| formula | symmetry | case | method | volume per atom [A^3/atom] | measured |
|---|---|---|---|---|---|
| tetragonal SrRu2GeAs | I4mm | - | GGA-PBEsol | 18.6 | - |
| gamma-TeO2 | - | -1.2% uniaxial strain along [100] | AM05 | 15.7 | unstrained TeO2 (P212121): volume 15.23 Å³/atom (diffraction) |
| Sc2ZrN3 | Immm | -1.5% uniaxial strain along [010] | HSE12s | 11.3 | - |
| Cs3ClBr2 | P-3m1 | - | GGA-PBEsol | 44.7 | - |
| wurtzite InN | - | - | GGA-PBEsol | 15.4 | volume 15.39 Å³/atom (diffraction) |
| Sc2N | P63mc | - | mBEEF | 16.3 | - |
| rhombohedral Y4Ga2Al | R-3m | - | HSE | 25.6 | - |
| Ba4SiGeO8 | Pmn21 | at 16 GPa | GGA-PBEsol | 13.8 | - |
| 1T-HfS2 | P-3m1 | +0.75% biaxial strain in the (0001) plane | r2SCAN+D3(BJ) | 22.4 | - |
| tetragonal CaRu2P2 | I4/mmm | - | GGA-PBEsol | 15.6 | - |
| tetragonal HfO2 | P42/nmc | -2.4% biaxial strain in the (100) plane | SCAN+rVV10 | 10.5 | unstrained HfO2 (P21/c): volume 11.53 Å³/atom (diffraction) |
| trigonal Cd3Be3S5Te | P3m1 | - | r²SCAN | 21.0 | - |
| SrIrRhSe6 | P312 | - | HSE | 23.2 | - |
| orthorhombic V5Ru3 | Cmmm | - | GGA-PBEsol | 13.0 | - |
| AlSnTe3 | P-31m | +2% biaxial strain in the (0001) plane | rVV10 | 34.1 | - |
| rhombohedral Au2GaSb | R-3m | - | MS-B86bl | 20.5 | - |